DFT results

With r2SCAN meta-GGA, we obtain for an atomically thin sheet of PbSnO₂ (P4mm, #99) (3-layer-thick film) (remark: doubtful) an ionization potential of 5.74 eV. With PBE+D3, we obtain for the (010) surface of BaCa2F6 (Immm) (8.7 Å film) an ionization potential of 7.05 eV. With PBE+D3(BJ), we obtain for an atomically thin sheet of Sb₂Se₂Te (R3m, #160) (1-layer) (remark: doubtful) an ionization potential of 4.91 eV. Calculations on the (110) rocksalt strontia surface (Fm3̄m, #225) (t_film = 5.4 Å) with HSE06 hybrid DFT yield an ionization potential of 3.63 eV. Calculations on the (110) ordered Sn₀.₅Ge₀.₂₅Si₀.₂₅ surface (C2/m, #12) (hydrogen-terminated film, 6.1 Å thick) with r2SCAN meta-GGA yield an ionization potential of 5.30 eV. With PBE+rVV10L, we obtain for the (11-20) surface of PtSTe (P3m1) (3.8 Å film) an ionization potential of 4.56 eV. Calculations on the (112̄0) MgPbSSe surface (R3m, #160) (t_film = 8.1 Å) with HSE06 hybrid DFT yield an ionization potential of 5.71 eV. Calculations on the (100) magnesium metaniobate surface (P4̄2₁m, #113) (t_film = 4.8 Å) with DFT (PBE) yield an ionization potential of 8.19 eV. With DFT (PBEsol), we obtain for the (110) sphalerite zinc telluride surface (t_film = 17.5 Å) an ionization potential of 5.17 eV. In experiments on the (110) surface of ZnTe (F-43m), the ionisation energy is 5.76 eV ((110) face). Calculations on the (112̄0) norsethite BaMgC₂O₆ surface (R3̄m, #166) (t_film = 5.0 Å) with DFT (PBEsol) yield an ionization potential of 6.49 eV. Calculations on an atomically thin sheet of ordered GaTe₀.₅Se₀.₅ (R3m, #160) (1-layer) with r2SCAN+D3(BJ) (remark: doubtful) yield an ionization potential of 5.35 eV. With HSE06@PBE, we obtain for a sheet of Hf2SSe3 (C2/m) (3 layers) an ionization potential of 6.05 eV. With PBE0@PBE, we obtain for the (112̄0) lithium borocarbide surface (P6₃/mmc, #194) (t_film = 4.1 Å) an ionization potential of 4.38 eV. Calculations on the (110) ordered Sc₀.₅Al₀.₅N surface (P4/mmm, #123) (t_film = 8.7 Å) with DFT (PBEsol) yield an ionization potential of 3.73 eV. With rSCAN, we obtain for an atomically thin sheet of PbPTe₃ (R3̄, #148) (2-layer-thick film) an ionization potential of 5.34 eV. With rev-vdW-DF2, we obtain for the (100) surface of HfO2 (P42/nmc) (5.3 Å film) an ionization potential of 4.86 eV.